Computed values

* Pb<sub>2</sub>ZrSnO<sub>7</sub> (C2): LAK (remark: doubtful: it includes the strain energy of another functional's geometry) formation energy per atom -1.8 eV per atom
* In3GaS6 (R3): r2SCAN+D3(BJ)-ATM calculated band gap 1.0 eV
* TiMoS3Te (P3m1): rVV10 lowest Γ-point phonon frequency excluding acoustic modes (imaginary reported as negative) 28.82 cm^-1
* TiScMg (P3m1): HSE12 Debye temperature (elastic) 452.9 K
* Cd<sub>4</sub>MgS<sub>2</sub>Se<sub>3</sub> (Imm2), ε<sub>biax</sub> = -3% in the (001) plane: r2SCAN longest Cd–neighbour distance in the first coordination sphere 2.632 Å, lattice strain perpendicular to the (001) planes 4.268 %
* cubic ReO<sub>3</sub>: PBEsol average volume per atom 13 A^3/atom; vs lab value: volume = 13.02 Å³/atom (diffraction)
* Hg<sub>5</sub>BeSe<sub>4</sub>Te<sub>2</sub> (P3m1): r2SCAN average volume per atom 29 A^3/atom
* CuPdLa<sub>2</sub> (Fm-3m): BEEF-vdW bulk modulus B 59 GPa
* Li2TlPO4 (I-42m), -1.5% uniaxial strain along [100]: PET-MAD-S 1.6 (machine-learned potential) (remark: without LO-TO splitting) highest optical phonon frequency at Γ 966 cm^-1
* PtPd<sub>3</sub>Si<sub>2</sub> (I-42d): PBEsol (remark: doubtful) mixing enthalpy with respect to I4/mmm Pt<sub>2</sub>Si and I4/mmm Pd<sub>2</sub>Si -12.96 meV atom⁻¹
* LaAl2In3Te6 (Cm): PET-OMat-S (machine-learned potential) formation energy per atom -0.5 eV per atom
* ZnLi<sub>3</sub> (P4/mmm): PBEsol ρ × λ parallel to the c axis 10.99 10⁻¹⁶ Ω m²
* Ga2AlInN2As2 (Pm): HSE06 calculated band gap 0.0 eV
* GaAl<sub>2</sub>MoSc<sub>2</sub> (C2/m): r2SCAN lowest Γ-point phonon frequency excluding acoustic modes (imaginary reported as negative) 132.1 cm^-1
* SiC<sub>2</sub>N<sub>4</sub> (Pn-3m): HSE06 average volume per atom 21 A^3/atom
* Ga<sub>4</sub>Cu<sub>2</sub>Fe (I4/mmm): HSE06 lowest Γ-point phonon frequency excluding acoustic modes (imaginary reported as negative) 76.42 cm^-1
* L12 Pd<sub>3</sub>Pt (Pm-3m): LDA (remark: without LO-TO splitting) highest optical phonon frequency at Γ 234 cm^-1
* ZrRb<sub>2</sub>Cl<sub>2</sub>Br<sub>4</sub> (C2/m), -2% strain applied along the [010] axis: HSE06 calculated minimum vertical band gap 3.995 eV
* LiRbGeF<sub>6</sub> (P312): PET-MAD-S 1.6 (machine-learned potential) bulk modulus B 31 GPa
* KHS (P2<sub>1</sub>/m), ε<sub>biax</sub> = +1.2% in the (001) plane: PBEsol+D3 ΔE vs. the undeformed cell 0.610 meV atom⁻¹, average in-plane normal stress (+ tensile, − compressive) 0.457 GPa
* Rb2PdF2I2 (Pmm2): PBEsol formation energy per atom -1.6 eV per atom
* In<sub>2</sub>Mg<sub>6</sub>N (P4/mmm): PBEsol (remark: doubtful: the average over energy may be far from the value at the Fermi level itself, and can even change the other way) N(E) within ~0.2 eV of E<sub>F</sub> 0.327 states/eV per atom
* PbSi<sub>3</sub>Ge<sub>8</sub> (P1): r2SCAN average volume per atom 23 A^3/atom
* delta-SnAu (P6<sub>3</sub>/mmc), ε<sub>biax</sub> = -2.4% in the (0001) plane: HSE06 calculated band gap 0.0 eV; vs lab value: unstrained SnAu (B8_1, P63/mmc): band gap = 0 eV (a metal, no gap)
* Pt<sub>2</sub>HfSSe<sub>5</sub> (P3m1): r2SCAN+rVV10 average volume per atom 22 A^3/atom
* Hg3CdSeTe3 (Pmm2): Stillinger-Weber (force field) (remark: without LO-TO splitting) highest optical phonon frequency at Γ 203 cm^-1
* V<sub>6</sub>CN<sub>5</sub> (Amm2), at the lattice parameters of Ta<sub>6</sub>CN<sub>5</sub>: PBEsol electron-phonon interaction constant lambda 0.226, electronic mean free path at T = 300 K 7.029 nm
* ZnCd<sub>6</sub>Se<sub>7</sub> (R3m): PET-OMat-S (machine-learned potential) elastic modulus C<sub>44</sub> 14.11 GPa, Voigt-Reuss-Hill Poisson ratio ν<sub>VRH</sub> 0.340, longitudinal sound velocity v<sub>l</sub> (polycrystalline) 3.558 km/s, shear sound speed (polycrystalline) 1.751 km/s, Debye temperature (elastic) 190.5 K
* CoBe<sub>5</sub> (F-43m): OFR2 formation energy per atom -0.2 eV per atom
* RhGaS (Pmn21), -2% uniaxial strain along [010]: HSE06 average volume per atom 16 A^3/atom
* ZnNaCs<sub>2</sub>F<sub>6</sub> (Fm-3m), pressurized to 8 GPa: r2SCAN (remark: doubtful: the average over energy may be far from the value at the Fermi level itself, and can even change the other way) N(E) within ~0.2 eV of E<sub>F</sub> 0.902 states/eV per atom
* FeV<sub>3</sub> (Pm-3n), ε<sub>biax</sub> = -1.5% in the (001) plane: PET-OMat-S (machine-learned potential) (remark: without LO-TO splitting) highest optical phonon frequency at Γ 374 cm^-1